Simulation summary

DFT-HSE06 gives YBaB2O6 [R-3] (remark: doubtful: the average over energy may be far from the value at the Fermi level itself, and can even change the other way) an electronic DOS in a window of about ±0.2 eV centered on the Fermi energy of 0.719 states/eV per atom. rVV10 gives zinc tungstate (ZnWO4) [I4_1/a] (remark: without LO-TO splitting) a highest-frequency Γ mode without LO–TO splitting of 853 cm^-1. When ZnWO4 (P2/c) is measured, the highest zone-centre phonon is 906 cm⁻¹ (Raman spectroscopy). DFT-r2SCAN gives Sn5PbS6 [C2/m] a formation enthalpy of -0.5 eV atom⁻¹. DFT-PBEsol gives Zr2NbC [Cmcm] (+3% biaxial strain in the (010) plane, other dimensions held) a frequency of the lowest Γ-point optical mode (negative values denote imaginary frequencies) of 43.21 cm^-1. DFT-HSE06 predicts that In2CuAgTe4 [I-42m] has a theoretical E_g (direct) of 0.710 eV and a reciprocal of the direction-averaged inverse hole effective mass of 0.175 mₑ. DFT-PBEsol predicts that IrNaS2 [R-3m] has a formation enthalpy of -0.5 eV atom⁻¹. DFT-PBEsol gives InPdCa2 [P4/mmm] a mean atomic volume of 24 A^3/atom. DFT-HSE06 predicts that Ni4Au [C2/m] has a formation enthalpy of 0.0 eV atom⁻¹. r2SCAN+rVV10 predicts that Z phase (CrTaN) (+1.5% biaxial strain in the (001) plane) has an electronic DOS in a window of about ±0.2 eV centered on the Fermi energy of 0.366 states/eV per atom, an energy relative to the unstrained structure of 11.94 meV per atom and a mean in-plane stress σ_∥ (positive = tensile) of 11.32 GPa. PET-OMAD-S (machine-learned potential) predicts that ordered In0.8Al0.2P [R3m] has a mean atomic volume of 24 A^3/atom. r2SCAN+rVV10 predicts that ordered PtTe0.25S0.75 [Pm] has a mean atomic volume of 20 A^3/atom. PET-OMat-S (machine-learned potential) predicts that Be3CdZn2Se6 [P3m1] has a mean atomic volume of 21 A^3/atom. PET-MAD-S 1.6 (machine-learned potential) gives thallium hexafluoroantimonate (TlSbF6) [R-3] a mean atomic volume of 16 A^3/atom. r2SCAN+D4 gives cadmium gallate (CdGa2O4) [P-42m] (+2.4% biaxial strain in the (001) plane, other dimensions held) a frequency of the lowest Γ-point optical mode (negative values denote imaginary frequencies) of 90.78 cm^-1, a relative permittivity ε_r (electronic contribution, averaged over directions) of 3.592 and an orientationally averaged refractive index in the long-wavelength limit of 1.895. DFT-r2SCAN gives Al2BAs3 [I-4m2] (at 2 GPa) a length of lattice vector a of 3.746 Å, a unit cell dimension c of 16.49 Å, a mass density of 4.155 g/cm3, a mean nearest-neighbor separation of 2.289 Å, a smallest first-neighbour distance of arsenic of 2.188 Å and a maximum first-shell bond length around arsenic of 2.405 Å. PBEsol+D3 predicts that SnF4 [I-43m] has a frequency of the lowest Γ-point optical mode (negative values denote imaginary frequencies) of -55.57 cm^-1.